First-principles data

Task: estimate the r2SCAN result for MgNbIrZn (space group F-43m).
Answer: volume 15.3 Å^3/atom

Task: estimate the r2SCAN result for W$_{5}$Mo$_{6}$Al (space group Immm).
Answer: volume 15.7 Å^3/atom

As measured, CuSnF6 (R-3) has a volume of 13.12 Å³/atom (diffraction).
Q: What does r2SCAN+U give for CuSnF6 (space group C2/c)?
A: The volume is 12.8 Å^3/atom.

Q: What does r2SCAN give for Ni$_{3}$CuGa$_{2}$ (space group P4/mmm)?
A: The volume is 11.6 Å^3/atom.

Experimentally, Sr2Co2O5 (Ima2) has a volume of 13.36 Å³/atom (diffraction).
Task: estimate the r2SCAN+U result for Sr2Co2O5 (space group P4/mmm).
Answer: volume 12.5 Å^3/atom

Q: What does r2SCAN give for La$_{3}$Mg$_{3}$Pt$_{2}$In (space group P-62m)?
A: The volume is 24.8 Å^3/atom.

When YZn12 (I4/mmm) is measured, the volume is 15.73 Å³/atom (diffraction).
Q: What does r2SCAN give for YZn$_{12}$ (space group I4/mmm)?
A: The volume is 15.1 Å^3/atom.

Q: What does r2SCAN give for Ti$_{3}$NbMn$_{2}$ (space group P4/mmm)?
A: The volume is 14.8 Å^3/atom.